Task: estimate the r2SCAN+D4 result for Bi2S3 (#166) (+1.5% (0001) biaxial strain, out-of-plane dimension fixed).
Answer: computed band gap 1.04 eV
Experimentally, unstrained Bi2S3 (orthorhombic, Pnma) has a band gap of 1.3 eV.

Task: estimate the DFT (PBEsol) result for cubic SrTiO3 (#221) ((001) biaxial strain, ε = +0.8%).
Answer: computed band gap 1.81 eV
In the lab, unstrained SrTiO3 (Pm-3m) shows a band gap of 3.2 eV (298 K).

Q: What does DFT-LDA give for InGaS2 (#187)?
A: The computed band gap is 0.82 eV.

Task: estimate the WC result for cubic perovskite PbSnO3.
Answer: computed band gap 1.06 eV
Experimentally, PbSnO3 (Fd-3m) has a band gap of 2.8 eV (powder, UV-vis diffuse reflectance).

Task: estimate the DFT-LDA result for In2ScAlO6 (#8) (ε_[100] = -2%, uniaxial).
Answer: computed band gap 2.10 eV

Task: estimate the r2SCAN+rVV10 result for LaAlO3 (#156).
Answer: computed band gap 2.91 eV
Experiment gives LaAlO3 (perovskite) a band gap of 5.6 eV (d-state bandgap).

Q: What does BLYP+D3(BJ) give for α-MgCl2 (under 4 GPa)?
A: The computed band gap is 5.89 eV.
In the lab, MgCl2 (R-3m) at ambient pressure shows a band gap of 9.2 eV.

Task: estimate the PBE+U result for KYTi2O6 (I-42m).
Answer: computed band gap 2.66 eV

Q: What does DFT (PBEsol) give for CoCuAl2 (P4/mmm) (at 2.5 GPa)?
A: The computed band gap is 0.00 eV.

Q: What does DFT (PBEsol) give for Sc2CuZnSi4 (P-4m2)?
A: The computed band gap is 0.00 eV.

Task: estimate the HSE06 hybrid DFT result for B2NP (#187) (under 4 GPa).
Answer: computed band gap 0.72 eV

Task: estimate the DFT-LDA result for Ga3B2N5 (#119) ([001], [110] shear strain component = +1.5%).
Answer: computed band gap 2.97 eV

Q: What does DFT (PBEsol) give for Sn2Si4C5Ge (#6) (ε_[100] = +1%, uniaxial)?
A: The computed band gap is 0.00 eV.

Q: What does MS2 give for Hf2P3I3 (Pm)?
A: The computed band gap is 0.00 eV.

Task: estimate the r2SCAN meta-GGA result for ilmenite-type LiNbO3 (R-3) (at 8 GPa).
Answer: computed band gap 4.35 eV
When LiNbO3 (R3c) at ambient pressure is measured, the band gap is 4.0 eV (approximate value).

Task: estimate the DFT (PBEsol) result for KLaTi2O6 (#121) ((001) biaxial strain, ε = +1.5%).
Answer: computed band gap 1.87 eV

Task: estimate the DFT-LDA result for Mg4VN4 (P-43m) (-1.2% biaxial strain in the (001) plane).
Answer: computed band gap 0.00 eV

Q: What does GW (G₀W₀@PBEsol) give for FeSeS (#31) ((100) biaxial strain, ε = -1.2%)?
A: The computed band gap is 0.76 eV.

Task: estimate the DFT (PBE) result for alpha-quartz SiO2 (#152).
Answer: computed band gap 6.20 eV
In the lab, it shows a band gap of 9.0 eV (quartz, approximate).

Q: What does HSE06@PBE give for brucite-type H2CdO2?
A: The computed band gap is 3.22 eV.
Experiment gives H2CdO2 (P-3m1) a band gap of 4.45 eV (nanostructure, 40 nm, optical absorption).

Q: What does DFT (PBEsol) give for Nb2CN (#156) ((0001) biaxial strain, ε = +1.5%)?
A: The computed band gap is 0.00 eV.

Task: estimate the DFT (PBEsol) result for Mg3Ag2S4 (#215).
Answer: computed band gap 1.09 eV

Task: estimate the RPBE result for Ti4GaC2Bi (#187) (ε_[0001] = -0.75%, uniaxial).
Answer: computed band gap 0.00 eV

Task: estimate the PBE0 result for K3Cl2Br (P-3m1) (+2% biaxial strain in the (0001) plane, other dimensions held).
Answer: computed band gap 6.40 eV

Task: estimate the rSCAN result for Au2V3S6Te (P-62m).
Answer: computed band gap 0.00 eV

Q: What does WC give for rock-salt MgS (#225) ((001) biaxial strain, ε = -1%)?
A: The computed band gap is 2.73 eV.

Task: estimate the HSEsol result for Sc2InN3 (#164) ((10-10) biaxial strain, ε = -1%).
Answer: computed band gap 1.77 eV

Q: What does SCAN give for Sn2GePb (P3m1) (-3% uniaxial strain along [0001], other dimensions held)?
A: The computed band gap is 0.00 eV.

Q: What does WC give for InN (ε_[1-100] = +1.5%, uniaxial)?
A: The computed band gap is 0.00 eV.
As measured, unstrained InN (P63mc) has a band gap of 0.7 eV (approximate).

Q: What does HSE06@PBE give for rock-salt RbCl (#225) (under 4.5 GPa)?
A: The computed band gap is 6.83 eV.
As measured, RbCl (Fm-3m) at ambient pressure has a band gap of 8.3 eV.

Task: estimate the AM05 result for In2GaAlN4 (#4) ([100], [010] shear strain component = +4.5%).
Answer: computed band gap 0.83 eV

Q: What does DFT (PBEsol) give for Nb2O5 (#65)?
A: The computed band gap is 1.50 eV.
Experimentally, Nb2O5 (amorphous) has a band gap of 3.4 eV.